Calculated properties

According to GW (G₀W₀@r²SCAN), beta-indium monoselenide (at 1 gigapascals) has a calculated E<sub>g</sub> (direct) of 1.438 eV. In experiments on InSe (P63/mmc) at ambient pressure, the band gap is 1.27 eV (300 K, optical absorption).

According to HSE06, Ba4SiGe3 (Cm) has an electronic DOS in a window of about ±0.2 eV centered on the Fermi energy of 0.211 states/eV per atom.

According to PBEsol, rhombohedral ZnPbO<sub>3</sub> (R-3) has a volume per atom of 12.3 Å^3/atom.

According to HSE06, triclinic BaSbH (P1) ((010) biaxial strain, ε = -1.5%) has a calculated E<sub>g</sub> (direct) of 1.088 eV.

At the r2SCAN level, tetragonal Hf<sub>4</sub>MnCu (P4/mmm) (remark: doubtful: the run may have ended in a false, metastable or unconverged electronic or spin state) shows an electronic DOS in a window of about ±0.2 eV centered on the Fermi energy of 1.179 states/eV per atom and a largest local spin magnetic moment μ<sub>spin</sub> of 0.002 Bohr magnetons.

According to r²SCAN+rVV10, monoclinic YLiGa (C2/m) has a volume per atom of 20.5 Å^3/atom.

At the MS2 level, hexagonal NaLiB<sub>2</sub>C<sub>2</sub> (P-6m2) (+3% strain along [0001], no Poisson relaxation) shows an average electron effective mass of 1.11 m_e.

At the LDA level, tetragonal Ir<sub>3</sub>Si (I4/mcm) ((001) biaxial strain, ε = +4.5%) shows an electronic DOS in a window of about ±0.2 eV centered on the Fermi energy of 0.896 states/eV per atom.